DFT results

Ca₂Rh₃As (R-3m)
functional: TM
average DOS within approximately ±0.2 eV of the Fermi level: 0.525 states/eV per atom

SnGe (P-6m2)
functional: PET-OMat-S (machine-learned potential)
volume: 30 Å3/atom

Ca₂CuB (R3m)
functional: DFT (PBEsol)
elastic constant C33: 47.73 GPa
elastic constant C44: 5.49 GPa
free-carrier plasma energy averaged over all directions: 3.518 eV
intraband plasma energy for polarisation parallel to the basal plane: 4.055 eV
Drude plasma energy ħω_p along the c axis: 2.059 eV
bulk resistivity × MFP, directional mean: 18.68 10⁻¹⁶ Ω m²

AlLaAg₂ (R-3m)
functional: WC
average DOS within approximately ±0.2 eV of the Fermi level: 0.560 states/eV per atom
avg. Fermi velocity vF: 4.854 10⁵ m/s

Ba₂HfS₄ (I4/mmm), biaxial ε∥ = -2.25%, (001) plane
functional: DFT (PBEsol)
remark: doubtful
mean electronic dielectric constant ε∞: 7.740
orientationally averaged refractive index in the long-wavelength limit: 2.782

MnGaAl2 (I4/mmm)
functional: DFT (PBEsol)
theoretical band-gap energy: 0.0 eV

Ga₂TeS (P6₃mc), biaxial ε∥ = +0.8%, (0001) plane
functional: DSH
theoretical smallest valence-to-conduction band gap at the same k-point: 1.823 eV

wurtzite boron phosphide (P6₃mc), biaxial ε∥ = +2.25%, (11-20) plane
functional: GFN1-xTB (tight binding)
theoretical smallest valence-to-conduction band gap at the same k-point: 2.224 eV
measured: BP (F-43m): smallest direct gap 4.25 eV (film, photo- and electroreflectance)

ZrIrCu (Cmcm)
functional: optB88-vdW
average DOS within approximately ±0.2 eV of the Fermi level: 0.549 states/eV per atom

LiCdTeI (R3m)
functional: DFT (PBEsol)
volume: 34 Å3/atom

MgZn₃S₄ (P-43m)
functional: DFT (PBEsol)
mean electronic dielectric constant ε∞: 5.559
orientationally averaged refractive index in the long-wavelength limit: 2.358
extraordinary minus ordinary refractive index: 0.000

Ga₂BAlN₃P (Pm)
functional: DFT (PBEsol)
theoretical smallest valence-to-conduction band gap at the same k-point: 0.877 eV

MgIn₂Sc₃Cu₆ (Immm)
functional: optB88-vdW
theoretical band-gap energy: 0.0 eV

hexagonal gallium(III) sulfide, biaxial ε∥ = -1%, (11-20) plane
functional: MS-B86bl
theoretical smallest valence-to-conduction band gap at the same k-point: 2.361 eV
measured: unstrained Ga2S3 (Cc): band gap 3.4 eV

ZrTi2O (Imma)
functional: MS0
remark: doubtful: the cells may differ in a second way, such as a distortion that only some of them made, so their differences needn't come from the stated change
average DOS within approximately ±0.4 eV of the Fermi level: 0.568 states/eV per atom
formation energy referenced to the R-3c phases of Zr₃O and Ti₃O: -32.42 meV/atom

rubidium cadmium chloride (P6₃/mmc), biaxial ε∥ = +0.75%, (10-10) plane
functional: ωB97X
theoretical band-gap energy: 9.6 eV

MgCaScIn (F-43m)
functional: DFT (r2SCAN)
volume: 25 Å3/atom

Ca2AlTaO6 (R-3)
functional: r2SCAN+D3(BJ)-ATM
mean electronic dielectric constant ε∞: 4.004
orientationally averaged refractive index in the long-wavelength limit: 2.001
extraordinary minus ordinary refractive index: -0.031

Ta2TiSi2C5 (P3m1), -3% biaxial strain in the (11-20) plane
functional: hybrid DFT (HSE06)
theoretical band-gap energy: 0.0 eV

CaHfTiPt₂ (I-4m2)
functional: DFT (r2SCAN)
room-temperature resistivity: 24 uOhm cm

Ti₂NbRuAl₄ (Pmmm)
functional: DFT (PBEsol)
volume: 15 Å3/atom

Ba₂CaNbSe₆ (C2/m)
functional: DFT (r2SCAN)
formation energy per atom: -1.6 eV atom⁻¹

wurtzite-derived Mg₂SbN₃, -0.8% [001] uniaxial strain
functional: DFT (PBEsol)
lowest zone-center optical phonon frequency (negative if imaginary): 133.8 cm^-1
κl,avg (300 K): 36.99 W/(m·K)
lattice thermal conductivity (κxx + κyy + κzz)/3 at 300 K with one isotope per element: 38.31 W/(m·K)

Co₂NiPt₂Cu (I4/mmm)
functional: EAM (force field)
compression modulus: 192 GPa

A15 trichromium silicide, biaxial ε∥ = -1.2%, (001) plane
functional: DFT (r2SCAN)
remark: without LO-TO splitting
ω_max(Γ): 451 cm^-1

LiRbKSb (F-43m)
functional: HSEsol
theoretical band-gap energy: 0.6 eV

K₂AuBr₂Cl₂ (Cmmm)
functional: MS-PBEl
volume: 35 Å3/atom

Li₄CaP₂ (R-3m)
functional: hybrid DFT (HSE06)
theoretical smallest valence-to-conduction band gap at the same k-point: 2.819 eV

Al₄PAs₂Sb (I-42m), +2% [100] uniaxial strain
functional: DD-RSH-CAM
theoretical band-gap energy: 1.7 eV

SnTaNbO₆ (Cm)
functional: DFT (PBEsol)
volume: 14 Å3/atom

Cd3ZnSeTe3 (R3m)
functional: PET-OMAD-S (machine-learned potential)
formation energy per atom: -0.4 eV atom⁻¹

MgCu₂SiS₂TeSe (P1)
functional: DFT (PBEsol)
compression modulus: 70 GPa